With r2SCAN0, we obtain for fluorite-type strontium fluoride a calculated smallest direct gap of 10.31 eV.
Calculations on HfSiC2 in P-4m2 (-3% uniaxial strain along [100], other dimensions held) with LDA yield an energy relative to the unstrained cell of 12.89 meV/atom and a uniaxial stress, positive in tension of -11.17 GPa.
With PBEsol, we obtain for zincblende cadmium telluride in F-43m (+0.5% (001) biaxial strain) a volume of 34 Å³/atom. When unstrained CdTe (F-43m) is measured, the volume is 34.01 Å³/atom (diffraction).
Calculations on GeC in R-3m (+1% uniaxial strain along [1-100]) with PET-MAD-S 1.6 (machine-learned potential) yield a volume of 12 Å³/atom.
With r2SCAN, we obtain for cubic HfNi<sub>2</sub> in Fd-3m (lattice parameters set to YNi<sub>2</sub> values) a density of states within about 0.2 eV of the Fermi level of 0.553 states/eV per atom and a largest spin moment on one atom of 0.000 μB.
Calculations on brucite-type CdH<sub>2</sub>O<sub>2</sub> with GLLB-SC yield a mean electron effective mass of 0.39 m_e.
With LDA, we obtain for PbSnSSe in R3m a formation energy of -0.5 eV/atom.
With PBEsol, we obtain for B2 CoAl in Pm-3m a lattice constant a of 2.823 Å, a density of 6.343 g/cm³, a mean distance to the nearest neighbour of 2.445 Å and a mean distance from Co to its 8 nearest neighbours of 2.445 Å. When CoAl (Pm-3m) is measured, a = 2.862 Å (CsCl type) and the density is 6.14 g/cm³ (B2, from lattice parameters).
With r2SCANh, we obtain for tetragonal Zn<sub>2</sub>SSe in P-4m2 (-1% (001) biaxial strain) a calculated band gap of 2.9 eV.
Calculations on cubic boron nitride in F-43m (-3% [110] uniaxial strain) with PBE+D3(BJ) yield a volume of 6 Å³/atom. Experimentally, unstrained BN (F-43m) has a volume of 5.91 Å³/atom (diffraction).
With PBEsol, we obtain for zircon-type lutetium orthovanadate in I4<sub>1</sub>/amd a shear modulus (Hill average) of 54.86 GPa, a Young's modulus (Hill average) of 146.4 GPa, an elastic constant C11 of 268.2 GPa, an elastic constant C12 of 55.82 GPa and an elastic constant C13 of 92.89 GPa.
With PBEsol, we obtain for zinc-blende GaSb in F-43m a shear modulus (Hill average) of 30.80 GPa, a Young's modulus (Hill average) of 77.08 GPa, an elastic constant C11 of 80.89 GPa, an elastic constant C12 of 37.00 GPa, an elastic constant C44 of 38.66 GPa and a Poisson's ratio (Hill average) of 0.251. As measured, GaSb (F-43m) has a shear modulus of 34 GPa (polycrystal, 298 K), a Young's modulus of 76 GPa (cubic, 298 K), a C11 of 88.5 GPa (ZnS type, single crystal, adiabatic), a C12 of 40.26 GPa (zincblende, 298 K), a C44 of 43.22 GPa (single crystal, 300 K) and a Poisson's ratio of 0.31 (zincblende).
Calculations on cubic Laves phase yttrium dialuminide with PBEsol yield a Poisson's ratio (Hill average) of 0.199, a longitudinal speed of sound in a polycrystal of 6.514 km/s, a transverse speed of sound in a polycrystal of 3.995 km/s and an elastic Debye temperature of 485.1 K. Measurements on YAl2 (Fd-3m) find a Debye temperature of 289 K (MgCu2 type, from Bloch-Grüneisen fit to resistivity, Bloch-Grüneisen resistivity fit).
Calculations on AgSn3 in P-3m1 with r2SCAN (remark: without LO-TO splitting) yield a highest zone-center phonon frequency of 113 cm-1.
With HSE06+D3(BJ), we obtain for B1 calcium oxide a calculated band gap of 5.3 eV. As measured, it has a band gap of 6.9 eV (rocksalt).
With MACE-MPA-0 (machine-learned potential), we obtain for trigonal ZrSiC<sub>2</sub> in P3m1 an elastic constant C44 of 12.96 GPa, a Poisson's ratio (Hill average) of 0.409, a longitudinal speed of sound in a polycrystal of 6.431 km/s, a transverse speed of sound in a polycrystal of 2.528 km/s and an elastic Debye temperature of 358.8 K.